When CaMg2Sb2 (P-3m1, no. 164) (uniaxial strain ε = +2.4% along [1-100]) is calculated with GGA-PBE, the average volume per atom is 29.2 Å3/atom. In experiments on unstrained CaMg2Sb2 (P-3m1), the volume is 28.51 Å³/atom (diffraction).
We ran PBEsol+U on NiAlF5 (C2/m, no. 12) and found that its average volume per atom is 11.5 Å3/atom.